DFT results

HSE06 predicts that CsHfIO6 (No. 149) has a calculated electronic band gap of 4.00 eV.
r2SCAN predicts that CaZn3 (P63/mmc) has a magnetic moment per atom of 0.00 μB/atom.
r2SCAN predicts that BiPaO4 (No. 166) has an ε∞ of 6.19, a wavenumber of the lowest optical phonon at the Γ point of 51 cm⁻¹, a highest zone-centre vibrational frequency including the LO shift of 592 cm⁻¹ and a mean wavenumber of the polar vibrational modes of 74 cm⁻¹.
r2SCAN+rVV10 gives Fr2SnBi2 (No. 66) a cell volume per atom of 47.1 Å3/atom.
r2SCAN with spin-orbit coupling gives tetradymite-type Sb2Te2Se (temperature: 600, doping: 20) a (S²σ)_max for electron doping (CRTA, τ = 10 fs, T = 600 K) of 48.3 μW/(cm K²), a conductivity effective mass at a hole concentration of 10²⁰ cm⁻³ and 600 K of 0.20 m_e, a maximum p-type power factor at 600 K (τ = 10 fs) of 55.4 μW/(cm K²) and a best-axis power factor S²σ at optimal hole doping at 600 K for a relaxation time of 10 fs of 61.6 μW/(cm K²).
linear response in PBEsol gives RaAg2Tl (Pmma) an electron-phonon coupling constant λ of 0.50.
PBEsol, quasi-harmonic to first order predicts that Ca3Zn6Ga5 (No. 71) has an αL (directional mean, 300 K, PBEsol) of 21.2 ppm/K, a Grüneisen γ (PBEsol, 300 K) of 1.79 and a thermal pressure coefficient αK_T at 300 K (PBEsol) of 3.95 MPa/K.
r2SCAN gives ordered Ba0.5Ca0.5CO3 (No. 155) a cell volume per atom of 14.1 Å3/atom. As measured, Ba0.5Ca0.5CO3 (P21) has a volume of 13.45 Å³/atom (diffraction).
HSE06 predicts that LiScAs2O7 (No. 5) has a calculated smallest direct band-gap energy Eg,dir of 6.00 eV.
r2SCAN+rVV10 gives titanium difluoride (No. 225) a cell volume per atom of 11.1 Å3/atom. Experimentally, TiF2 (Fm-3m) has a volume of 11.42 Å³/atom (diffraction).
HSE06 predicts that Zn2VO3(IO4) (No. 7) has a calculated electronic band gap of 4.25 eV.
rev-vdW-DF2 predicts that Sn2(BF4)Cl3 (No. 157) has a formation energy per atom of -2.04 eV atom⁻¹.